First-principles data

[r²SCAN] Ti2VCN2 [Cm] (remark: doubtful): direction-averaged Drude plasma frequency = 2.369 eV, orientation-averaged ρλ product = 19.38 10⁻¹⁶ Ω m²
[HSE06] MnPd8 [I4/mmm]: volume = 15.0 Å³ per atom
[HSE06] V3Ag [Cmmm]: lowest zone-center optical phonon frequency (negative if imaginary) = 31.58 cm⁻¹
[HSE06] Ta3CN2 [Cm] (remark: doubtful: it includes the strain energy of another functional's geometry): E_form = -0.96 eV per atom
[MACE-MPA-0 (machine-learned potential)] Ge5SnS5Te [P3m1] (remark: doubtful: it relaxed to a cell whose proportions differ from the given one's by over 8%): E_form = -0.17 eV per atom
[PET-OMat-S (machine-learned potential)] BaBiO2I [I4mm]: volume = 25.6 Å³ per atom; vs observed: BaBiO2I (Cmcm): volume = 24.69 Å³/atom (diffraction)
[HSE06] PbLa2SnO6 [R3]: calculated lowest direct bandgap = 3.961 eV, direction-averaged hole mass m_h (harmonic mean) = 1.921 m_0, Voigt–Reuss–Hill shear modulus = 36.94 GPa, modulus of elasticity (Hill average) = 97.84 GPa, c11 = 199.1 GPa, c12 = 114.6 GPa
[HSE06] 312 MAX phase Ti3C2Ge, +1.6% biaxial strain in the (0001) plane, other dimensions held: average DOS within approximately ±0.4 eV of the Fermi level = 0.265 states/eV per atom
[PBEsol] Ba2SnO4 [Pbam]: E_form = -2.33 eV per atom
[PBEsol] Ni2Cu2Al [I4/mmm], -1% biaxial strain in the (001) plane: volume = 11.2 Å³ per atom
[optB86b-vdW] RbKZn2P2 [P-3m1]: volume = 25.0 Å³ per atom
[HSEsol] MgYPt4 [F-43m], on the lattice of MgYNi4: lowest zone-center optical phonon frequency (negative if imaginary) = -80.28 cm⁻¹
[LDA] Cs2RbMg3H9 [R-3m]: direction-averaged hole mass m_h (harmonic mean) = 0.969 m_0
[HSE06+D3(BJ)] ZrTi2Se6 [P-3m1]: volume = 21.4 Å³ per atom
[LDA] SeO2 [Pmc21], +3% uniaxial strain along [010]: calculated lowest direct bandgap = 3.999 eV
[PBEsol] Cs2Li4Br5Cl [I-42m], at 1 GPa (remark: without LO-TO splitting): highest-frequency Γ mode without LO–TO splitting = 400 cm⁻¹